Calculated properties

NiPd in R-3m
functional: LDA
DOS near E_F (about ±0.2 eV): 1.633 states/eV per atom
⟨v_F⟩: 2.932 10⁵ m/s
electron spin polarization in an energy window around E_F: -70.89 %
maximum site-projected spin moment: 0.757 μB

ordered Mg0.5Hg0.5Se0.5Te0.5 in #160, -4.5% uniaxial strain along [1-100]
functional: HSE06@PBE
calculated bandgap energy: 0.82 eV

ordered GaTe0.5Se0.5 in #187, at 4 GPa
functional: PBE0@PBE
remark: doubtful: the step to a band edge, which was taken from another method's bands, may not hold here
calculated bandgap energy: 1.37 eV
expt.: GaTe0.5Se0.5 (alloy, monoclinic, C2/m): band gap = 1.8 eV (nanostructure, photoluminescence)

InSbSe3 in #160
functional: LDA
mean atomic volume: 23.8 Å^3/atom